CuSF [C2/m] by r²SCAN+D3(BJ) (remark: doubtful) -> atomic volume 14.3 Å3/atom
θ-TaN, (10-10) plane strained biaxially by -3.6% by DFT (PBEsol) -> atomic volume 10.1 Å3/atom; vs observed: unstrained TaN (P-6m2): volume = 10.78 Å³/atom (diffraction)
La2SbSe [P4/mmm] by DFT (r2SCAN) -> atomic volume 32.0 Å3/atom
Mn2CrGeS6 [R3], +3% uniaxial strain along [0001] by DFT (PBEsol) -> atomic volume 15.8 Å3/atom
ReHfSe4 [Cmmm] by PET-OMat-S (machine-learned potential) -> atomic volume 24.1 Å3/atom
TaMo3 [Immm] by DFT (PBEsol) -> atomic volume 15.8 Å3/atom
Al5B2P2As5 [R3m], (0001) plane strained biaxially by +1% by MACE-MPA-0 (machine-learned potential) -> atomic volume 20.2 Å3/atom
B2 RuAl [Pm-3m], (110) plane strained biaxially by -1.6% by DFT (PBEsol) -> atomic volume 12.9 Å3/atom; vs observed: unstrained RuAl (Pm-3m): volume = 13.39 Å³/atom (diffraction)